Computed values

[HSE06] rhombohedral GaSiTe (R-3m): computed band gap = 1.10 eV
[HSE06+D3] tetragonal AgAlHg2Se4 (I-42m): computed band gap = 1.06 eV
[HSE06] orthorhombic As2Ca2Cd (Pnma): computed band gap = 1.44 eV; vs observed: As2Ca2Cd (Cmc21): band gap 1.0 eV (UV/vis absorption)
[HSE06] orthorhombic CdCsDySe3 (Cmcm) (remark: 4f levels left out): computed band gap = 3.11 eV; vs observed: band gap 2.51 eV (single crystal, (001) face)